First-principles data

Hg2Zn3SSe4 [R3m] / Stillinger-Weber (force field) / single-crystal elastic constant C44: 22.15 GPa / polycrystalline Poisson's ratio ν (Hill average): 0.322 / polycrystalline P-wave velocity: 3.914 km s⁻¹ / transverse elastic wave velocity in the polycrystal: 2.004 km s⁻¹ / θD from the mean sound velocity: 230.9 K
KBrCl2 [R-3m, No. 166] / PBEsol / lowest q = 0 optical phonon frequency ν_opt (minus sign if imaginary): 53.95 1/cm / average high-frequency dielectric constant: 3.435 / orientationally averaged refractive index in the long-wavelength limit: 1.853 / extraordinary minus ordinary refractive index: 0.619
ZnCdSeTe [P3m1, No. 156] / PET-OMat-S (machine-learned potential) (remark: without LO-TO splitting) / highest Γ-point phonon frequency: 208 1/cm
GaNbO4 [P2/c] / PBEsol / atomic volume: 10.6 Å³ per atom [observed: GaNbO4 (C2): volume = 12.59 Å³/atom (diffraction)]
Fr2ZnTe2 [Ibam] / DD-PBE0 / calculated lowest direct band-gap energy E_dir: 3.010 eV
PdRhTi4 [P4/mmm, No. 123], -3% biaxial strain in the (001) plane, other dimensions held / AM05 / DOS within ~0.2 eV of EF: 0.637 states/eV per atom / strain energy Es: 33.87 meV/atom / direction-averaged in-plane stress σip (positive for tension): -12.85 GPa
ZnLa2VO6 [R-3] / PBEsol / atomic volume: 11.8 Å³ per atom
rutile (TiO2), +1.8% shear strain between [110] and [001] / HSE06+BSE / refractive index n at 589 nm with electron-hole interaction: 2.725 [observed: unstrained TiO2 (rutile, P42/mnm): refractive index = 2.7 (in air)]
HgCd2MgS4 [Pm, No. 6] / MS-PBEl / atomic volume: 25.4 Å³ per atom
AlBP2 [R3m, No. 160], +2% uniaxial strain along [0001], other dimensions held / r2SCAN / strain energy Es: 5.538 meV/atom / uniaxial stress σ (positive in tension): 5.573 GPa
CuAu-I Ga0.5Al0.5As / PET-OMat-S (machine-learned potential) / atomic volume: 23.7 Å³ per atom
Al2GeSi [Cm] / PBEsol / DOS within ~0.2 eV of EF: 0.422 states/eV per atom / direction-averaged ωp: 8.465 eV / mean ρ0 × λ over crystal directions: 7.801 10⁻¹⁶ Ω m²
GaMoNbSc [P4mm, No. 99] / PET-OMat-S (machine-learned potential) (remark: without LO-TO splitting) / highest Γ-point phonon frequency: 252 1/cm
CoCrLa2O6 [R-3, No. 148] / PBEsol / largest atomic spin magnetic moment: 2.244 μB
Mg4CuGa [I422], +1.5% biaxial strain in the (100) plane / r2SCAN / atomic volume: 19.1 Å³ per atom
stannite SnCdCu2Te4, +1.6% uniaxial strain along [001] / PBEsol / lowest q = 0 optical phonon frequency ν_opt (minus sign if imaginary): 42.63 1/cm
MoReSSe3 [P3m1, No. 156] / rVV10 / atomic volume: 20.2 Å³ per atom
V2Ni [Fmmm] / MEAM (force field) (remark: doubtful: it relaxed to a cell whose proportions differ from the given one's by over 8%) / B0: 177 GPa
Co3La2Ge [R-3m, No. 166], on the lattice of La2Rh3Ge / HSE06 (remark: without LO-TO splitting) / highest Γ-point phonon frequency: 178 1/cm
Ag5MgSr [I-4m2, No. 119] / r2SCAN / length of lattice vector a: 7.264 Å / c-axis lattice parameter: 5.486 Å / crystallographic density Dx: 7.472 g/cm³ / mean nearest-neighbour distance: 2.842 Å
CrTi2 [Cmcm, No. 63] / LAK / DOS within ~0.2 eV of EF: 1.265 states/eV per atom
CuSr2O3 [Immm, No. 71], -2% biaxial strain in the (010) plane / rMS-RPBEl / calculated VBM–CBM gap: 0.00 eV [observed: unstrained CuSr2O3 (Immm): optical gap = 1.5 eV (roughly, the absorption edge, at an unstated temperature)]
MgHg2ZnS4 [I-42m] / PET-OMat-S (machine-learned potential) / enthalpy of formation: -0.61 eV per atom
HfTi3Zn2 [P-3m1], on the lattice of HfTi3Al2 / r2SCAN / magnetic moment: 0.64 μB/atom